Simulation summary

Compound	Space group	Case	lab value	Functional	Remark	Conduction-band effective mass [m₀]
cubic potassium bismuthide	No. 225	-	-	PBE+D3	doubtful: the gap is so narrow that the bands may be inverted	0.05
rock-salt CaSe	Fm-3m	-3% biaxial strain in the (001) plane, other dimensions held	-	AM05	doubtful	0.35
cubic boron arsenide	No. 216	-	-	optB88-vdW	-	0.31
gallium aluminum nitride (GaAlN2)	No. 156	+2.4% biaxial strain in the (0001) plane	-	r2SCAN+D3(BJ)	-	0.23
zinc oxide	No. 216	+2.4% uniaxial strain along [110], other dimensions held	unstrained ZnO (P63mc): electron mass 0.26 m_e	DFT-LDA	-	0.12
indium scandium nitride (InScN2)	No. 160	-	-	DFT-LDA	-	0.21
antifluorite potassium selenide	-	-	-	GLLB-SC	-	0.41
2H-zinc sulfide	-	-	electron mass 0.28 m_e (experimental value quoted from Madelung's 1992 compilation)	DFT (PBEsol)	-	0.17
Na2In2Se3S	No. 8	-	-	DFT-LDA	doubtful	0.34
cesium gold bromide (CsAuBr3)	No. 139	on the lattice of CsAuI3	-	r2SCAN+D4	-	0.43
gallium phosphide	-	-2.25% biaxial strain in the (001) plane, other dimensions held	unstrained GaP (F-43m): electron mass 0.34 m_e (300 K, optical)	DFT (PBEsol)	-	0.31
rock-salt calcium sulfide	No. 225	-1.2% uniaxial strain along [001]	-	DFT (PBE)	doubtful	0.42